formula  space group  system  method  result  lab value
SrCa2F6  I4/mmm, No. 139  point defect In_Ca, 25% In  r²SCAN  lattice constant a 3.950 Å; lattice constant c 16.82 Å; mean distance from the doped site to its 8 nearest neighbours 2.432 Å; change in volume per atom 1.771 %  -
CaZnF4  C2/c  -  r²SCAN  lattice constant a 7.449 Å; lattice constant b 10.99 Å; lattice constant c 5.267 Å  -
alpha-Si3N4  P31c  C substituting for N (site 4 of 4), 1 in 16  r²SCAN  lattice constant a 7.788 Å; lattice constant c 5.623 Å; mean distance from the doped site to its 3 nearest neighbours 1.813 Å; change in volume per atom 1.059 %  -
SiSn  P3m1, No. 156  -  LDA  lattice constant a 4.176 Å; lattice constant c 10.42 Å  -
beta-Y2Si2O7  C2/m  -  GGA-PBE  lattice constant a 6.914 Å; lattice constant b 9.063 Å; lattice constant c 4.782 Å; β of the conventional cell 102.0 °  a = 6.873, b = 8.97, c = 4.718 Å (298 K, on the paper's own axes)
ZnSiN2  P3m1, No. 156  under +3.6% of biaxial strain in the (0001) plane (on the ordered crystal's own axes)  GGA-PBEsol  lattice constant a 3.153 Å; lattice constant c 5.126 Å  -
Cd2SeTe  R3m  -  GGA-PBE  lattice constant a 4.533 Å; lattice constant c 22.20 Å; density 5.440 g/cm³; mean distance to the nearest neighbour 2.730 Å; shortest distance between two atoms 2.679 Å  -
MgGe2O5  Pc, No. 7  -  GGA-PBE  lattice constant a 6.142 Å; lattice constant b 8.304 Å; lattice constant c 9.984 Å; β of the conventional cell 127.3 °  -
Hf2CN  P-3m1, No. 164  point defect Zr_Hf, 1 in 18  r²SCAN  lattice constant a 3.188 Å; lattice constant c 5.506 Å; mean distance from the doped site to its 6 nearest neighbours 2.316 Å; change in volume per atom 0.225 %  -
CdBeSeTe  P3m1, No. 156  point defect Bi_Se, 1 in 9  GGA-PBE  lattice constant a 4.169 Å; lattice constant c 7.022 Å; mean distance from the doped site to its nearest neighbour 2.452 Å; change in volume per atom 1.480 %  -
TiSiO4  Pmn21, No. 31  -  GGA-PBE  lattice constant a 2.828 Å; lattice constant b 8.979 Å; lattice constant c 4.419 Å  -
α-quartz SiO2  P3221  -  GGA-PBE  lattice constant a 5.029 Å; lattice constant c 5.518 Å; density 2.476 g/cm³; mean distance to the nearest neighbour 1.625 Å; mean distance from Si to its 4 nearest neighbours 1.627 Å  a = 4.913, c = 5.405 Å (alpha-quartz, powder XRD), density = 2.65 g/cm³ (α-quartz (low quartz))
Ga2O3  P-1  -  GGA-PBE  lattice constant a 3.088 Å; lattice constant b 5.883 Å; lattice constant c 6.423 Å  -
Ge2Si3  Cm, No. 8  -  GGA-PBEsol  lattice constant a 12.97 Å; lattice constant b 3.914 Å; lattice constant c 9.583 Å  -
CdHgSSe  R3m, No. 160  under -3% of biaxial strain in the (0001) plane (on the ordered crystal's own axes)  GGA-PBEsol  lattice constant a 4.110 Å; lattice constant c 21.31 Å  -
SnSi7C8  Cm  N substituting for C (site 5 of 8), 12.5% N  r²SCAN  lattice constant a 21.15 Å; lattice constant b 3.132 Å; lattice constant c 5.442 Å; mean distance from the doped site to its 4 nearest neighbours 1.961 Å; change in volume per atom -0.596 %  -